formula & space group & case & functional & remark & result & expt. \\
\hline
Ti2Si & I4/mcm & on the lattice of Ti2Ge & LDA & - & electronic density of states near the Fermi level (within about 0.2 eV) 0.622 states/eV per atom & - \\
CaLa$_{5}$S$_{8}$ & No. 82 & - & r²SCAN+SOC & - & cell volume per atom 24 Å3/atom & - \\
Cu$_{5}$Co$_{7}$ & No. 156 & - & r²SCAN & - & cell volume per atom 11 Å3/atom & - \\
FeNiSi & No. 194 & - & PET-OMat-S (machine-learned potential) & - & elastic stiffness c44 48.77 GPa; Hill-averaged Poisson ratio 0.349; longitudinal sound velocity v$_{l}$ (polycrystalline) 6.117 km s⁻¹; polycrystalline transverse sound velocity 2.942 km s⁻¹; Debye temperature (elastic) 441.6 K & - \\
C$_{12}$H$_{12}$N$_{2}$Te$_{2}$ & No. 2 & - & HSE06+D3(BJ) & - & theoretical energy band gap 2.1 eV & - \\
YPt$_{3}$Ge & No. 99 & - & optB88-vdW & - & electronic density of states near the Fermi level (within about 0.2 eV) 0.394 states/eV per atom & - \\
Sn$_{2}$MgO$_{3}$ & No. 31 & - & HSE & - & photon energy at which the absorption coefficient reaches 10 μm⁻¹ 2.371 eV; reflectivity at 589 nm 22.25 %; n(589 nm) 2.785; extinction coefficient at 589 nm 0.043; n(193 nm) 1.699; extinction coefficient at 193 nm 0.880 & - \\
Ag$_{2}$HfSO$_{6}$ & No. 225 & 5 GPa & HSE & - & theoretical energy band gap 3.9 eV & - \\
CoSn$_{2}$ (cobalt distannide) & No. 140 & (100) biaxial strain, ε = +1.6% & SevenNet-l3i5 (machine-learned potential) & - & cell volume per atom 19 Å3/atom & unstrained CoSn2 (I4/mcm): volume = 18.42 Å³/atom (diffraction) \\
C$_{10}$H$_{18}$Br$_{2}$N$_{4}$S$_{2}$Sn & No. 2 & - & r²SCAN+D3(BJ) & doubtful: the cells may differ in a second way, such as a distortion that only some of them made, so their differences needn't come from the stated change; without LO-TO splitting & highest optical phonon frequency at Γ 3448 cm⁻¹ & - \\
IrCu$_{4}$Ag & No. 156 & - & SevenNet-l3i5 (machine-learned potential) & - & cell volume per atom 13 Å3/atom & - \\
Hf$_{2}$ZrS$_{3}$Te$_{3}$ & No. 156 & - & SG4 & - & electronic density of states near the Fermi level (within about 0.2 eV) 0.275 states/eV per atom & - \\